DFT results

Sr2FeO3Cl (P4/nmm), +3% uniaxial strain along [110] by GGA-PBEsol (remark: doubtful) → density of states within about 0.4 eV of the Fermi energy 0.264 states/eV per atom, spin polarization near the Fermi level -53.96 %
Hg2SO4 (P2/c) by rev-vdW-DF2 → effective mass of electrons 0.37 mₑ
HfSnO4 (P-4m2) by SevenNet-0 (machine-learned potential) → mean atomic volume 11.7 Å³/atom
SrFe2ZrO6 (R32) by LDA → magnetization M 0.00 Bohr magnetons per atom
WMoC (I-4m2), +0.8% uniaxial strain along [110] by GGA-PBEsol → average transverse strain -0.226 %
WO2Cl2 (Pmc21), -3% uniaxial strain along [100] by PBE0@PBE → theoretical lowest direct band-gap energy E_dir 4.002 eV; vs lab value: unstrained WO2Cl2 (Cc): band gap = 2.8 eV (UV-vis diffuse reflectance)
AgCuPdSn (R3m), at 6 GPa by r²SCAN → ΔV/V_0 -4.304 %
TaVGe2Si2 (Cm) by GGA-PBEsol → DOS at E_F 0.336 states/eV per atom
Hg2AsI (R3m), -1.6% biaxial strain in the (0001) plane by GGA-PBE → mean atomic volume 36.1 Å³/atom
Pb2BiTaO6 (Amm2), -0.5% biaxial strain in the (001) plane by GGA-PBEsol → effective mass of electrons 0.52 mₑ
TaTi2VO8 (Cm) by r²SCAN → volumetric mass density 5.086 g/cc, mean NN distance 1.875 Å, unit cell dimension a 12.49 Å, lattice constant b 3.803 Å, lattice constant c 6.561 Å, β angle of the conventional unit cell 107.4 °
TlCrRhO4 (C2/c) by r²SCAN → maximum atom-resolved spin moment 2.840 μ_B
HfWC (Pnma) by MACE-MPA-0 (machine-learned potential) → lowest zone-center optical phonon frequency (negative if imaginary) 48.46 1/cm
CsBiNb2O7 (P4/mmm) by SCAN (remark: doubtful: it includes the strain energy of another functional's geometry) → formation energy -2.46 eV/atom
TiP2S6 (Fdd2) by GGA-PBE → mean atomic volume 28.0 Å³/atom; vs lab value: volume = 24.13 Å³/atom (diffraction)
ordered In0.5Al1.5O3 (R3) by LDA → mean atomic volume 9.3 Å³/atom